DFT results

We ran PET-OMat-S (machine-learned potential) on Li2AgTl (space group Fm-3m) (on the lattice of Li2AgSn) and found that its bulk modulus is 42 GPa. We ran PBE+D3(BJ) on hexagonal Bi2 F2 Sb1 Ta1 (space group #187) and found that its volume is 20.3 Å³/atom. We ran MACE-MPA-0 (machine-learned potential) on PbZnSSe (space group P3m1) (remark: without LO-TO splitting) and found that its top optical phonon is 224 cm-1. When tetragonal Hg1 Na4 Tl3 (space group #115) is calculated with PBE, the density is 6.884 g/cm³, the mean distance to the nearest neighbour is 3.266 Å, the lattice constant a is 5.342 Å, the lattice constant c is 7.656 Å and the mean distance from the Hg site to its 8 nearest neighbours is 3.260 Å. We ran MACE-MPA-0 (machine-learned potential) on hexagonal Cu2 In2 O5 (space group #194) (remark: without LO-TO splitting) and found that its top optical phonon is 621 cm-1. We ran PBE on monoclinic Al1 Ga1 O6 Sc2 (space group #8) (at 2.5 GPa) and found that its lattice constant a is 12.16 Å, its lattice constant b is 3.176 Å, its lattice constant c is 5.800 Å, its density is 4.210 g/cm³, its mean distance to the nearest neighbour is 1.905 Å and its shortest distance from Sc to its first shell of neighbours is 1.991 Å. We ran optB88-vdW on I-AuBr (-1.5% biaxial strain in the (001) plane) and found that its volume is 28.5 Å³/atom. In experiments on unstrained AuBr (I41/amd), the volume is 27.85 Å³/atom (diffraction). When rhombohedral C5 Si4 Sn1 (space group #160) (-0.5% biaxial strain in the (0001) plane) is calculated with PBE+D3, the mean electron mass is 0.37 m_e. We ran PBEsol on orthorhombic Ag2 Cu7 Ni1 Pt2 (space group #47) (at 12 GPa) and found that its calculated band gap is 0.00 eV. When cubic Cs2 F6 Li1 Mn1 (space group #225) is calculated with PBE+U, the density of states within about 0.2 eV of the Fermi level is 0.453 states/eV per atom, the spin polarisation near the Fermi level is 100 % and the largest spin moment on one atom is 3.904 μB. We ran r²SCAN on LaLuAl2O6 (space group R32) (-2.4% biaxial strain in the (0001) plane) and found that its mean in-plane stress, positive in tension is -13.12 GPa. When α-Li3AlH6 (+1% uniaxial strain along [0001]) is calculated with PBEsol, the mean transverse strain is -0.242 %. We ran rigid-ion Morse (force field) on B4 MgO (+1.6% uniaxial strain along [0001]) and found that its volume is 12.1 Å³/atom. Experimentally, unstrained MgO (Fm-3m) has a volume of 9.34 Å³/atom (296 K, diffraction). We ran SCAN on rutile WO2 (space group P42/mnm) and found that its density of states within about 0.2 eV of the Fermi level is 0.243 states/eV per atom. We ran LDA on RbLuS2 (space group R-3m) and found that its mean electron mass is 0.50 m_e. When monoclinic Al1 Ga1 In6 P8 (space group #6) is calculated with PBE+D3(BJ), the hole mass (harmonic mean over directions) is 0.207 m_e. When rhombohedral As2 Ga4 N1 P1 (space group #160) is calculated with PBE, the volume is 20.0 Å³/atom. When tetragonal Hf1 O8 Ti1 Zr2 (space group #121) (+0.75% uniaxial strain along [001]) is calculated with r²SCAN, the hole mass (harmonic mean over directions) is 1.668 m_e, the energy relative to the unstrained cell is 0.479 meV/atom and the uniaxial stress, positive in tension is 2.200 GPa. When tetragonal Ag1 Co1 F6 Sb1 (space group #102) is calculated with r²SCAN, the net moment is 0.33 μB/atom. When trigonal Al2 N3 Sc1 (space group #156) (+2% biaxial strain in the (0001) plane) is calculated with revTPSS, the volume is 12.2 Å³/atom. We ran MACE-MPA-0 (machine-learned potential) on cubic Al2 Ni1 Ru1 (space group #225) and found that its longitudinal speed of sound in a polycrystal is 6.756 km/s, its transverse speed of sound in a polycrystal is 3.609 km/s and its elastic Debye temperature is 513.5 K. When Ti2NbCN2 (space group P3m1) is calculated with SevenNet-l3i5 (machine-learned potential), the bulk modulus is 287 GPa. When 2H-WSSe (space group #186) (-1% biaxial strain in the (0001) plane) is calculated with optB88-vdW, the hole mass (harmonic mean over directions) is 0.857 m_e, the energy relative to the unstrained cell is 3.243 meV/atom and the mean in-plane stress, positive in tension is -2.590 GPa. We ran PBE+U on Tl3CrO3 (space group I-43m) and found that its net moment is 0.00 μB/atom.